{"compound": "RbCrGeO4", "space_group": "P63", "method": "PBE+U", "volume [Å³/atom]": 18.2}
{"compound": "PtPdSi", "space_group": "F-43m, cubic", "method": "GGA-PBE", "volume [Å³/atom]": 15.7}
{"compound": "In3Ga", "space_group": "Cmmm, orthorhombic", "system": "P = 4 GPa", "method": "GGA-PBE", "volume [Å³/atom]": 23.3}
{"compound": "VWN2", "space_group": "Amm2, orthorhombic", "system": "[001] axis strained uniaxially by +3%", "method": "PET-MAD-S 1.6 (machine-learned potential)", "volume [Å³/atom]": 9.5}
{"compound": "W4Ag", "space_group": "I4/m, tetragonal", "method": "GGA-PBE", "volume [Å³/atom]": 16.5}
{"compound": "rhombohedral perovskite BiAlO3", "system": "P = 10 GPa", "method": "GGA-PBEsol", "volume [Å³/atom]": 10.4}
{"compound": "α-GeTe", "space_group": "R3m, rhombohedral", "method": "r2SCAN+rVV10", "volume [Å³/atom]": 27.2, "experiment": "GeTe (Fm-3m): volume 27.27 Å³/atom (diffraction)"}
{"compound": "NbZr3O8", "space_group": "I4/mmm, tetragonal", "method": "r²SCAN", "volume [Å³/atom]": 10.8}
{"compound": "fluorite-type SrCl2", "method": "r2SCAN+D3(BJ)-ATM", "volume [Å³/atom]": 28.1, "experiment": "volume 28.30 Å³/atom (diffraction)"}
{"compound": "NbZrCrN3", "space_group": "I4mm, tetragonal", "system": "+0.5% (001) biaxial strain", "method": "PET-OMat-S (machine-learned potential)", "volume [Å³/atom]": 11.0}
{"compound": "Ta2VC3", "space_group": "Immm, orthorhombic", "system": "-2.4% (100) biaxial strain", "method": "GGA-PBEsol", "volume [Å³/atom]": 10.0}
{"compound": "BaLuAl4Ge4", "space_group": "P2/m, monoclinic", "method": "SevenNet-0 (machine-learned potential)", "volume [Å³/atom]": 23.0}
{"compound": "Cs2SiF6", "space_group": "Fm-3m, cubic", "method": "PET-MAD-S 1.6 (machine-learned potential)", "volume [Å³/atom]": 19.5, "experiment": "volume 19.52 Å³/atom (diffraction)"}
{"compound": "CsCl-type FeAl", "system": "+2% (110) biaxial strain", "method": "MACE-MPA-0 (machine-learned potential)", "volume [Å³/atom]": 12.0, "experiment": "unstrained FeAl (Pm-3m): volume 12.32 Å³/atom (diffraction)"}
{"compound": "BaSrZr2O6", "space_group": "P4/mmm, tetragonal", "system": "P = 12 GPa", "method": "MACE-MPA-0+D3(BJ) (machine-learned potential)", "volume [Å³/atom]": 13.9}
{"compound": "In3AsSb2", "space_group": "I-4m2, tetragonal", "method": "PET-OMat-S (machine-learned potential)", "volume [Å³/atom]": 34.2}
{"compound": "CaWO3", "space_group": "Pm-3m, cubic", "system": "P = 2 GPa", "method": "r²SCAN", "volume [Å³/atom]": 12.2}
{"compound": "SrSc2PbO6", "space_group": "P4/mmm, tetragonal", "system": "P = 2 GPa", "method": "DFT-LDA", "volume [Å³/atom]": 13.0}
{"compound": "Al2PAs", "space_group": "R3m, rhombohedral", "method": "PET-MAD-S 1.6 (machine-learned potential)", "volume [Å³/atom]": 21.7}
{"compound": "4H-SiC", "space_group": "P6_3mc, hexagonal", "system": "P = 10 GPa", "method": "MACE-MPA-0 (machine-learned potential)", "volume [Å³/atom]": 10.1, "experiment": "SiC (R3m) at ambient pressure: volume 10.33 Å³/atom (diffraction)"}
{"compound": "Ir2GeSi", "space_group": "P2_1, monoclinic", "method": "GGA-PBE", "volume [Å³/atom]": 14.3}
{"compound": "Al2TaNbO8", "space_group": "Cm", "system": "-0.75% biaxial strain in the (001) plane", "method": "MACE-MPA-0+D3(BJ) (machine-learned potential)", "volume [Å³/atom]": 11.9}
{"compound": "hcp Ag", "method": "GFN1-xTB (tight binding)", "volume [Å³/atom]": 18.9, "experiment": "volume 17.81 Å³/atom (diffraction)"}
{"compound": "Ba3B2As4", "space_group": "P2_12_12_1, orthorhombic", "system": "P = 4 GPa", "method": "PET-OMat-S (machine-learned potential)", "volume [Å³/atom]": 28.7}